DFT results

DFT-PBE gives ScGe2TaO6 in Fm-3m (under 8 GPa pressure) a volume of 12.4 Å³ per atom. DFT-PBE gives ordered Zr0.5Ti0.5N in P4/mmm a volume of 11.0 Å³ per atom. DFT-PBE gives TiCrC2 in R-3m (+2% uniaxial strain along [11-20]) (remark: doubtful) a volume of 9.3 Å³ per atom. EAM (force field) gives CoCuAl2 in Cmme ((001) biaxial strain, ε = -1.5%) (remark: doubtful: it relaxed to a cell whose proportions differ from the given one's by over 8%) a volume of 13.9 Å³ per atom. vdW-DF-cx+U gives cubic hafnium(IV) oxide in Fm-3m a volume of 10.6 Å³ per atom. In the lab, it shows a volume of 11.15 Å³/atom (diffraction). DFT-PBE gives AgAu3Cu2Sn2 in Pm a volume of 18.7 Å³ per atom. DFT-PBEsol predicts that AlInNSb in Pmm2 has a volume of 20.4 Å³ per atom. DFT-PBEsol gives NbTa5C6 in P-3m1 a volume of 11.0 Å³ per atom. PET-OMAD-S+D3(BJ) (machine-learned potential) predicts that monoclinic indium(II) selenide in C2/m (+0.75% uniaxial deformation along [010]) has a volume of 23.8 Å³ per atom. DFT-PBE gives zinc monoselenide (ZnSe) (-1.2% uniaxial deformation along [110]) a volume of 23.4 Å³ per atom. When unstrained ZnSe (F-43m) is measured, the volume is 22.55 Å³/atom (diffraction). PET-MAD-S 1.6 (machine-learned potential) predicts that tantalum monosulfide (TaS) in Pnma has a volume of 15.9 Å³ per atom. PBE+D3(BJ) gives ordered Ba0.5Sr0.5O10 in P422 (+2% uniaxial deformation along [110]) a volume of 13.7 Å³ per atom. PET-OMat-S (machine-learned potential) predicts that In5Bi in R-3m (remark: doubtful: it relaxed to a cell whose proportions differ from the given one's by over 8%) has a volume of 32.6 Å³ per atom. DFT-PBE predicts that Bi2RuFeO6 in R3 (remark: not the ground state) has a volume of 12.8 Å³ per atom. SevenNet-l3i5 (machine-learned potential) gives spinel CdIn2O4 in Fd-3m (+2.4% biaxial strain in the (001) plane) a volume of 14.7 Å³ per atom. When unstrained CdIn2O4 (Fd-3m) is measured, the volume is 13.75 Å³/atom (diffraction). DFT (r2SCAN) predicts that TaVN2 in Pmm2 has a volume of 9.8 Å³ per atom.